formula & space group & system & method & remark & result & experimental value \\
\hline
ZrO$_{2}$ & P-3m1, trigonal & N at the O position, 8.33% N doping & PBE+D3(BJ) & - & net spin magnetic moment per cell 1 Bohr magnetons; maximum site-projected spin moment 0.494 Bohr magnetons & - \\
V & Im-3m & Ta substituting for V, 1 in 32 & LDA (VWN) & - & density of states within about 0.4 eV of the Fermi energy 1.613 states/eV per atom & - \\
BiSbS$_{3}$ & Cm, monoclinic & two-dimensional structure, 1-layer slab & r²SCAN & doubtful & valence band maximum below the vacuum level 6.47 eV & - \\
CsAgO & I4/mmm, tetragonal & neutral H in an interstitial position, 36 atoms per supercell, pure elements as reference & GGA-PBEsol & doubtful: it includes the strain energy of another functional's geometry & ΔE$_{f}$ 0.61 eV & - \\
ordered In$_{0.5}$Ga$_{0.5}$AlO$_{3}$ & Cm & - & GGA-PBEsol & - & CBM effective mass 0.30 m₀ & - \\
Ge$_{3}$Si$_{3}$N$_{8}$ & C2, monoclinic & neutral missing Si atom (site 2 of 2), 28 atoms/cell & GGA-PBEsol & - & net spin magnetic moment per cell 4 Bohr magnetons; maximum site-projected spin moment 0.432 Bohr magnetons & - \\
L10 NiFe & P4/mmm & - & DFT-LDA & - & V/N 10.3 Å^3/atom & volume = 11.49 Å³/atom (diffraction) \\
Ge$_{5}$Si$_{2}$C & P3m1, trigonal & (11-20) surface plane, 3.8 Å thick & GGA-PBE & - & valence band maximum below the vacuum level 4.64 eV & - \\
rock salt SnP & - & Sb at the Sn position, 1-in-16 replacement & AM05 & doubtful: it includes the strain energy of another functional's geometry & substitutional energy 0.22 eV & - \\
HfTaN2 & P-6m2 & (11-20) surface, 6.0 Å film & DFT-LDA & - & density of states within about 0.2 eV of the Fermi energy 0.431 states/eV per atom & - \\
Na$_{4}$ZrCO$_{6}$ & C2, monoclinic & (100) surface plane, 4.7 Å thick & GGA-PBE & - & E$_{vac}$ − E$_{CBM}$ 1.71 eV & - \\
CsCl-type LiPb & - & (110) surface plane, 12.6 Å thick & GGA-PBEsol & doubtful & density of states within about 0.2 eV of the Fermi energy 0.291 states/eV per atom & - \\
Sn$_{2}$SSe$_{3}$ & P-3m1, trigonal & Cl at the Se position (site 3 of 3), 5.56% Cl doping & HSE06+D3(BJ) & - & calculated largest E$_{g}$ near the Fermi energy 0.788 eV; calculated occupied-unoccupied gap 0.000 eV & - \\
Al$_{2}$NP & P3m1, trigonal & (11-20) surface plane, 15.7 Å thick & GGA-PBE & - & E$_{vac}$ − E$_{CBM}$ 4.41 eV & - \\
Hg$_{3}$S$_{2}$Te & P3m1, trigonal & Mn at the Hg position (next to 3 S and 1 Te), 1-in-12 replacement & r²SCAN+rVV10 & doubtful: the moment doesn't fit the electron count, so bands are partly filled on this k-mesh & net spin magnetic moment per cell 4.892 Bohr magnetons; maximum site-projected spin moment 4.226 Bohr magnetons & - \\
FeAl & Pm-3m & - & r²SCAN & - & net magnetization 0.39 μ_B/atom & - \\
BaSrHfTiO$_{6}$ & Pmmm, orthorhombic & - & GGA-PBEsol & doubtful: it includes the strain energy of another functional's geometry & formation energy from the elements -3.32 eV per atom & - \\
ScInN$_{2}$ & P-3m1, trigonal & - & GGA-PBEsol & - & cell length a 3.232 Å; c-axis lattice parameter 15.75 Å & - \\
LaAg$_{2}$ & Imma, orthorhombic & (110) surface plane, 4.0 Å thick & r²SCAN+SOC & - & density of states within about 0.2 eV of the Fermi energy 0.700 states/eV per atom & - \\
Ga$_{2}$PAs & Pmn2$_{1}$, orthorhombic & - & GGA-PBEsol & - & crystal density 4.775 g/cm³; average nearest-neighbor distance ⟨d$_{NN}$⟩ 2.376 Å; cell length a 3.923 Å; cell length b 7.848 Å; c-axis lattice parameter 5.542 Å; mean interatomic distance between gallium and its 4 nearest neighbouring atoms 2.402 Å & - \\
In$_{3}$AlGa$_{2}$N$_{6}$ & P31m, trigonal & - & PET-OMat-S (machine-learned potential) & - & speed of sound (longitudinal, polycrystalline) 6.335 km s⁻¹; transverse acoustic velocity v$_{T}$ in polycrystalline form 3.577 km s⁻¹; Debye temperature from elastic constants 495.2 K & - \\
Ga$_{3}$P$_{2}$Sb & P3m1, trigonal & - & GGA-PBEsol & - & formation energy from the elements -0.24 eV per atom & - \\
PtSiS & P2$_{1}$3, cubic & (001) surface plane, 5.8 Å thick & HSE06@PBE & - & valence band maximum below the vacuum level 6.06 eV & - \\
SnSi$_{5}$ & P3m1, trigonal & (11-20) surface plane, H-terminated 6.0 Å slab & GGA-PBE & - & surface formation energy with respect to the bulk and H$_{2}$ molecules 0.087 J/m2 & - \\